DFT (r2SCAN) predicts that ilmenite-type magnesium metasilicate ((0001) biaxial strain, ε = -3%) has a strain energy of 31.20 meV per atom and a direction-averaged in-plane stress σip (positive for tension) of -19.37 GPa.
SCAN predicts that cubic CdCr6Ge (Pm-3, no. 200) ((001) biaxial strain, ε = +1.6%) has an electronic DOS in a window of about ±0.2 eV centered on the Fermi energy of 0.658 states/eV per atom.
r²SCAN+D3(BJ) gives tetragonal indium bismuthide (P4/nmm, no. 129) ((001) biaxial strain, ε = +1.5%) an electronic DOS in a window of about ±0.2 eV centered on the Fermi energy of 0.303 states/eV per atom.
DFT-PBEsol gives a freestanding sheet of HfSTe (both in-plane lattice constants changed by +3.6%) a strain energy of 21.60 meV per atom and a mean in-plane stress (σxx + σyy)/2 (negative in compression) of 2.334 N/m.
DFT-PBEsol gives rhombohedral Sn2NiPtZr2 (R3m, no. 160) a lattice parameter a of 4.393 Å, a c-axis lattice parameter of 21.51 Å, a mass per unit volume of 9.335 g cm⁻³ and an average nearest-neighbor distance of 2.648 Å.
In the lab, unstrained CdS (F-43m) shows a volume of 24.81 Å³/atom (diffraction). Stillinger-Weber (force field) gives zinc blende cadmium sulfide (ε_[001] = +1.5%, uniaxial) a volume per atom of 25.0 Å3/atom.
GW (G0W0 from PBE) predicts that monoclinic InPS2Te2 (C2, no. 5) (under biaxial strain of -3% in the (001) plane, other dimensions fixed) has a calculated minimum direct energy gap of 0.747 eV.
BLYP predicts that NaCl-type tin monophosphide (remark: doubtful) has an average vF of 13.53 10⁵ m/s.
In the lab, MgTiO3 (geikielite, R-3) at ambient pressure shows a = 5.054, c = 13.905 Å (powder, 298 K, after cooling from 890 C, X-ray diffraction). In the lab, MgTiO3 (geikielite, ilmenite type, R-3) at ambient pressure shows a density of 3.896 g/cm³ (299 K, X-ray diffraction). DFT-PBEsol gives ilmenite magnesium titanate (at 5 GPa) a lattice parameter a of 5.013 Å, a c-axis lattice parameter of 13.68 Å, a mass per unit volume of 4.021 g cm⁻³, an average nearest-neighbor distance of 1.890 Å, a smallest first-neighbour distance of titanium of 1.857 Å and a distance from Ti to its farthest first-shell neighbor of 2.078 Å.
DFT-PBEsol gives monoclinic TaVSi4 (C2/m, no. 12) (remark: doubtful: the average over energy may be far from the value at the Fermi level itself, and can even change the other way) an electronic DOS in a window of about ±0.2 eV centered on the Fermi energy of 0.336 states/eV per atom.
DFT-PBE gives cubic ordered AlAs0.75P0.25 (P-43m, no. 215) a bulk modulus B of 71 GPa.
DFT-PBE gives tetragonal GaAuNi2Sr (P4/nmm, no. 129) a net magnetic moment μ of 0.00 Bohr magnetons per atom.
DFT-PBEsol predicts that SnSi5Ge6 (P-4m2) (+3.38% shear strain between [110] and [001]) has a strain energy of 4.807 meV per atom and a shear stress τ of 2.017 GPa.
DFT-PBEsol gives monoclinic AlGaInSb3 (Cm, no. 8) (space group Cm (form 1) before optimization) a shortest interatomic distance involving Ga of 2.647 Å.
DFT-PBEsol predicts that rhombohedral HfGe4SiN8 (R3m, no. 160) has a minimum optical phonon frequency ω_min at the Γ point (imaginary modes negative) of 144.1 cm^-1, an orientationally averaged electronic relative permittivity εr,∞ of 7.299 and a zero-frequency electronic refractive index (directional average) of 2.702.
DFT (LDA) predicts that tetragonal Sn2Ni3Ag3 (P-4m2, no. 115) has a formation enthalpy of 0.00 eV per atom.
rev-vdW-DF2 gives HfMoSeTe3 (P3m1) a calculated bandgap of 0.00 eV.
DFT-PBE predicts that rhombohedral AlGaAsSb (R3m, no. 160) has a formation enthalpy of -0.27 eV per atom.
DFT-PBE predicts that monoclinic ordered Si0.5Ge0.5 (Cm, no. 8) (at 1 GPa) has a volume per atom of 22.7 Å3/atom.
Experimentally, Sn (diamond cubic (alpha-Sn), Fd-3m) has a highest zone-centre phonon of 198 cm⁻¹ (film, 300 K, Raman spectroscopy). GFN1-xTB (tight binding) gives alpha-tin (Fd-3m, no. 227) (remark: without LO-TO splitting) a highest-frequency Γ mode without LO–TO splitting of 215 cm^-1.
DFT-PBE gives trigonal Fe8NbHf3 (P3m1, no. 156) (+1.6% axial strain along [0001] at fixed cross-section) a net magnetic moment μ of 1.01 Bohr magnetons per atom.
PET-MAD-S 1.6 (machine-learned potential) predicts that NbTi3Si4 (Pmmm) has a formation enthalpy of -0.48 eV per atom.
PBE+D3(BJ) predicts that tetragonal AlPd3Hf2Cl2 (I-4m2, no. 119) has an electronic DOS in a window of about ±0.2 eV centered on the Fermi energy of 0.443 states/eV per atom.
PET-OMat-S (machine-learned potential) gives rhombohedral ordered Ge0.2Si0.8C (R3m, no. 160) ((0001) biaxial strain, ε = +1.5%) a volume per atom of 11.1 Å3/atom.
DFT-PBEsol predicts that a sheet of Sb2Se3 (on the lattice of Sb2S3) has an average nearest-neighbor distance of 2.656 Å, a separation of the outermost nuclei along the surface normal of 5.712 Å and a mean radius of the first coordination shell around the selenium site of 2.701 Å.
MACE-MPA-0 (machine-learned potential) predicts that In2ScAlN4 (I-4) has a volume per atom of 14.2 Å3/atom.
DFT-PBEsol gives trigonal NiCoWSi6 (P3m1, no. 156) an electronic DOS in a window of about ±0.2 eV centered on the Fermi energy of 0.277 states/eV per atom.
DFT-PBEsol gives SnSi3Ge4 (I-42m) (+1.2% shear strain between [001] and [110]) an average nearest-neighbor distance of 2.422 Å, a smallest first-neighbour distance of tin of 2.599 Å and a distance from Sn to its farthest first-shell neighbor of 2.610 Å.
optB88-vdW predicts that monoclinic LuLaF6 (P2/m, no. 10) has a volume per atom of 15.6 Å3/atom.
In experiments on Al2S3 (P61), the band gap is 4.1 eV. HSE06@PBE gives rhombohedral aluminum sulfide (R-3c, no. 167) a calculated minimum direct energy gap of 3.652 eV.
PBE+U predicts that orthorhombic Fe6K2O7 (Pnnm, no. 58) has a net magnetic moment μ of 0.00 Bohr magnetons per atom.
DFT (LDA) gives monoclinic Al2GaScN4 (Pm, no. 6) (+5.4% shear deformation between [001] and [010]) a calculated bandgap of 3.03 eV.